DFT results

CaNiSn (space group P4/nmm) was studied in r2SCAN, where its atomic volume equals 22 Å³ per atom. AgAuF4 (space group I4/mcm) was studied in HSE06, where its atomic volume equals 16 Å³ per atom. In the lab, it shows a volume of 15.12 Å³/atom (diffraction). Within r2SCAN, cubic ZrCuF6 is found to have an atomic volume of 16 Å³ per atom. cesium rubidium fluoride (CsRbF2) (space group Fd-3m, #227) was studied in PBE, where its atomic volume equals 26 Å³ per atom.